DFT results

monoclinic Sn2Ge2SeTe3 [No. 6], uniaxial [100] strain of -0.75% by HSE06@PBE → theoretical bandgap 0.44 eV
monoclinic LuNbP2I2 [No. 6], +3% isotropic strain within the (100) plane by TASK → theoretical bandgap 1.42 eV
tetragonal WO3 [No. 129], -1.5% isotropic strain within the (100) plane by PBE0@PBE → theoretical bandgap 2.82 eV; vs experimental value: WO3 (P21/c): band gap = 2.8 eV (n-type)
orthorhombic FeCo2Sn3 [No. 65] by DFT (PBEsol) → theoretical bandgap 0.00 eV
CoNi2Cu [P2/m], -0.8% uniaxial strain along [010] by DFT (PBEsol) → theoretical bandgap 0.00 eV
orthorhombic Ta2Nb2C2TeS [No. 25], uniaxial strain ∥ [010]: +3%, transverse dimensions constant by DFT (PBE) → theoretical bandgap 0.00 eV
orthorhombic KGe3P3 [No. 26], +1.2% isotropic strain within the (001) plane by DFT (PBE) → theoretical bandgap 1.01 eV
trigonal ordered Hg0.25Zn0.75S [No. 156] by HSE06@PBE → theoretical bandgap 1.73 eV
orthorhombic LaScO3 [No. 62], uniaxial strain ∥ [001]: +3%, transverse dimensions constant by hybrid DFT (HSE06) → theoretical bandgap 5.72 eV; vs experimental value: unstrained LaScO3 (Pnma): band gap = 6.0 eV (onset of optical conductivity)
antifluorite Mg2Sn by PBE+D3(BJ) → theoretical bandgap 0.00 eV; vs experimental value: band gap = 0.33 eV (0 K, indirect)
monoclinic InGaPAs [No. 8], -2.25% isotropic strain within the (001) plane by HSE06@PBE → theoretical bandgap 0.86 eV
monoclinic ordered Ta0.25Nb0.75P [No. 5] by DFT (LDA) → theoretical bandgap 0.00 eV
orthorhombic ordered GeS0.5Se0.5 [No. 31], +2.4% shear, axes [100] and [001] by GW (G₀W₀@PBE) → theoretical bandgap 1.30 eV; vs experimental value: unstrained GeS0.5Se0.5 (alloy, Pnma): band gap = 1.38 eV (polarised absorption and photoreflectance)
monoclinic Mg6CdZnO8 [No. 10], +1.5% isotropic strain within the (010) plane by AM05 → theoretical bandgap 2.58 eV
InGaP2 [Pmn21], -2.25% biaxial strain in the (001) plane by DFT (PBE) → theoretical bandgap 0.87 eV; vs experimental value: unstrained InGaP2 (phase not stated): band gap = 1.86 eV (lattice-matched to GaAs; varies with ordering)
monoclinic TiRu3O8 [No. 12], uniaxial [001] strain of -3% by DFT (PBE) → theoretical bandgap 0.00 eV
rhombohedral Ge2InGaTe5 [No. 160] by LDA (VWN) → theoretical bandgap 0.00 eV
orthorhombic Si2N2O [No. 36], uniaxial [100] strain of -1% by hybrid DFT (HSE06) → theoretical bandgap 6.53 eV
stannite Cu2HgGeS4, +2% isotropic strain within the (001) plane by DFT (LDA) → theoretical bandgap 0.00 eV; vs experimental value: unstrained Cu2HgGeS4 (high-temperature orthorhombic, Pmn21): band gap = 1.6 eV
hexagonal LaH2Cl [No. 191] by DFT (LDA) → theoretical bandgap 1.46 eV
orthorhombic FeMoAs2 [No. 31], -4.5% isotropic strain within the (100) plane by DFT (r2SCAN) → theoretical bandgap 0.00 eV
PbFCl-type SrFBr by GW (G₀W₀@PBE) → theoretical bandgap 7.64 eV
cubic SrMgGe [No. 216], at the lattice parameters of CaMgGe by GW (G₀W₀@PBE) → theoretical bandgap 1.20 eV
orthorhombic ZrWSi [No. 46] by RPBE → theoretical bandgap 0.00 eV
hexagonal KZnCO3F [No. 187] by r2SCAN+rVV10 → theoretical bandgap 2.04 eV
monoclinic IrPt3Ge2Si2 [No. 6], +1% isotropic strain within the (001) plane by DFT (r2SCAN) → theoretical bandgap 0.00 eV
cubic BAs [No. 216], at the lattice parameters of BP by GW (G₀W₀@PBEsol) → theoretical bandgap 1.59 eV; vs experimental value: unstrained BAs (zincblende, F-43m): band gap = 1.82 eV
hexagonal ZrAs [No. 194], initially wurtzite by DFT (PBE) → theoretical bandgap 0.00 eV
rhombohedral InTe [No. 160] by DFT (LDA) → theoretical bandgap 0.15 eV; vs experimental value: InTe (tetragonal TlSe-type, I4/mcm): band gap = 0.4 eV (77 K, scanning tunnelling spectroscopy)
monoclinic ordered Cd0.75Zn0.25Se [No. 6], uniaxial [100] strain of +1.6% by MS2 → theoretical bandgap 0.94 eV
cubic CsNbS3 [No. 221] by rSCAN → theoretical bandgap 0.00 eV
TiSiC2 [R3m] by DFT (PBE) → theoretical bandgap 1.31 eV